When B2 RhAl is calculated with PW91 (remark: doubtful), the DOS within ~0.4 eV of E$_{F}$ is 0.290 states/eV per atom.
We ran r2SCAN on CsCl-type RuSi and found that its DOS within ~0.4 eV of E$_{F}$ is 0.130 states/eV per atom.
We ran LDA on MoWC$_{2}$ (space group Pmm2, no. 25) (m/n superlattice, m = 1, n = 1) and found that its DOS within ~0.4 eV of E$_{F}$ is 0.192 states/eV per atom.
We ran PBEsol on AuCu3-type YSn3 (space group Pm-3m) and found that its DOS within ~0.4 eV of E$_{F}$ is 0.512 states/eV per atom, its modulus of rigidity (Hill average) is 21.40 GPa, its Young's modulus (Voigt–Reuss–Hill average) is 57.88 GPa, its c$_{11}$ is 81.58 GPa, its c$_{12}$ is 57.00 GPa and its c$_{44}$ is 31.03 GPa.
We ran rSCAN on Ga$_{4}$Sb$_{3}$N (space group P$\bar{4}$3m, no. 215) and found that its DOS within ~0.4 eV of E$_{F}$ is 0.312 states/eV per atom.
When fcc Ir (space group Fm$\bar{3}$m, no. 225) is calculated with LDA, the DOS within ~0.4 eV of E$_{F}$ is 0.907 states/eV per atom.
When CuIr$_{3}$ (space group Pm$\bar{3}$m, no. 221) is calculated with PBEsol, the DOS within ~0.4 eV of E$_{F}$ is 1.349 states/eV per atom, the modulus of rigidity (Hill average) is 131.6 GPa, the Young's modulus (Voigt–Reuss–Hill average) is 347.2 GPa, the maximum zone-centre phonon frequency ω$_{max}$ of the modelled cell is 213.9 cm^-1, the mixing energy relative to Ir and Cu in the Fm$\bar{3}$m structure is 223.3 meV/atom and the ν$_{H}$ is 0.320.
We ran rSCAN on La$_{6}$AlInN$_{2}$ (space group Fm$\bar{3}$m, no. 225) and found that its DOS within ~0.4 eV of E$_{F}$ is 0.491 states/eV per atom.
When Sc$_{3}$PbSe$_{4}$ (space group Pm$\bar{3}$m, no. 221) is calculated with PBE, the DOS within ~0.4 eV of E$_{F}$ is 0.667 states/eV per atom, the modulus of rigidity (Hill average) is 33.38 GPa, the Young's modulus (Voigt–Reuss–Hill average) is 86.16 GPa, the maximum zone-centre phonon frequency ω$_{max}$ of the modelled cell is 176.0 cm^-1, the mixing energy relative to ScSe and PbSe in the Fm$\bar{3}$m structure is 169.5 meV/atom and the ν$_{H}$ is 0.291.
When Cu (space group Fm-3m) is calculated with PW91, the DOS within ~0.4 eV of E$_{F}$ is 0.326 states/eV per atom.
We ran LDA on WSTe (space group F$\bar{4}$3m, no. 216) and found that its DOS within ~0.4 eV of E$_{F}$ is 0.621 states/eV per atom.
We ran LDA on hcp Mg (space group P6$_{3}$/mmc, no. 194) and found that its DOS within ~0.4 eV of E$_{F}$ is 0.372 states/eV per atom.
We ran PBEsol on hexagonal HfB$_{2}$ and found that its DOS within ~0.4 eV of E$_{F}$ is 0.093 states/eV per atom, its modulus of rigidity (Hill average) is 256.9 GPa, its Young's modulus (Voigt–Reuss–Hill average) is 583.1 GPa, its c$_{11}$ is 626.6 GPa, its c$_{12}$ is 66.17 GPa and its c$_{13}$ is 134.4 GPa. In the lab, it shows a shear modulus of 236 GPa (hexagonal, average shear modulus) and a Young's modulus of 500 GPa (polycrystal).
We ran PBEsol on antiperovskite Ti$_{3}$AlC and found that its DOS within ~0.4 eV of E$_{F}$ is 0.640 states/eV per atom, its modulus of rigidity (Hill average) is 109.0 GPa, its Young's modulus (Voigt–Reuss–Hill average) is 267.5 GPa, its c$_{11}$ is 348.3 GPa, its c$_{12}$ is 71.10 GPa and its c$_{44}$ is 92.75 GPa. In the lab, it shows a shear modulus of 83.4 GPa (powder) and a Young's modulus of 208.9 GPa (powder).
When HfNbB$_{4}$ (space group Pmmm, no. 47) is calculated with PBE, the DOS within ~0.4 eV of E$_{F}$ is 0.252 states/eV per atom and the mixing energy relative to HfB$_{2}$ and NbB$_{2}$ in the P6/mmm structure is 2.43 meV/atom.
When rock-salt TiC (space group Fm$\bar{3}$m, no. 225) is calculated with r2SCAN, the DOS within ~0.4 eV of E$_{F}$ is 0.139 states/eV per atom, the ħω_p (directional average) is 3.813 eV and the bulk resistivity × MFP, directional mean is 23.33 10⁻¹⁶ Ω m².
When Si$_{4}$Ge$_{3}$C (space group P$\bar{4}$3m, no. 215) is calculated with r2SCAN, the DOS within ~0.4 eV of E$_{F}$ is 0.054 states/eV per atom and the mixing energy relative to SiC and SiGe in the F$\bar{4}$3m structure is 284.8 meV/atom.
When Ta$_{3}$NbC$_{4}$ (space group Pm$\bar{3}$m, no. 221) is calculated with PBEsol (remark: doubtful), the DOS within ~0.4 eV of E$_{F}$ is 0.317 states/eV per atom.
When Mg$_{4}$Ag$_{4}$Sb$_{3}$As (space group P$\bar{4}$3m, no. 215) is calculated with LDA, the DOS within ~0.4 eV of E$_{F}$ is 0.147 states/eV per atom and the mixing energy relative to MgAgSb and MgAgAs in the F$\bar{4}$3m structure is 8.228 meV/atom.
When hcp Al is calculated with r2SCAN, the DOS within ~0.4 eV of E$_{F}$ is 0.381 states/eV per atom, the ħω_p (directional average) is 12.75 eV, the ab-plane unscreened plasma frequency is 12.47 eV, the Drude plasma energy ħω_p along the c axis is 13.29 eV, the bulk resistivity × MFP, directional mean is 4.931 10⁻¹⁶ Ω m² and the basal-plane resistivity scaling figure of merit (ρ$_{0λ}$) is 5.142 10⁻¹⁶ Ω m². In the lab, Al (Fm-3m) shows a plasma energy of 14.8 eV, a plasma energy of 14.98 eV and a product of resistivity and mean free path of 7.6 10⁻¹⁶ Ω m² (single crystal, by Fuchs' model, residual resistivity against thickness). In the lab, Al (fcc, Fm-3m) shows a plasma energy of 14.75 eV (optical).
When CoAl (space group R-3m) is calculated with PBEsol (remark: doubtful), the DOS within ~0.4 eV of E$_{F}$ is 0.427 states/eV per atom.
When TaNbN$_{2}$ (space group P$\bar{6}$m2, no. 187) (m/n superlattice, m = 1, n = 1) is calculated with RPBE, the DOS within ~0.4 eV of E$_{F}$ is 0.093 states/eV per atom.
We ran PBEsol on TiIn$_{2}$ (space group P4/mmm, no. 123) and found that its DOS within ~0.4 eV of E$_{F}$ is 0.851 states/eV per atom, its spin polarization ratio near the Fermi energy is 1.70 % and its largest local spin magnetic moment μ$_{spin}$ is 0.372 Bohr magnetons.
When face-centered cubic Pd is calculated with PBEsol, the DOS within ~0.4 eV of E$_{F}$ is 1.766 states/eV per atom, the modulus of rigidity (Hill average) is 51.66 GPa, the Young's modulus (Voigt–Reuss–Hill average) is 143.0 GPa, the c$_{11}$ is 243.7 GPa, the c$_{12}$ is 186.7 GPa and the c$_{44}$ is 76.86 GPa. Measurements on it find a shear modulus of 43 GPa (polycrystal, coarse-grained, fully dense), a Young's modulus of 113 GPa (polycrystal, 291 K, cast, static or longitudinal vibrations), a C11 of 227.1 GPa (single crystal, 300 K), a C12 of 176.04 GPa (fcc, single crystal, 300 K, adiabatic) and a C44 of 71.7 GPa (single crystal, 300 K, adiabatic).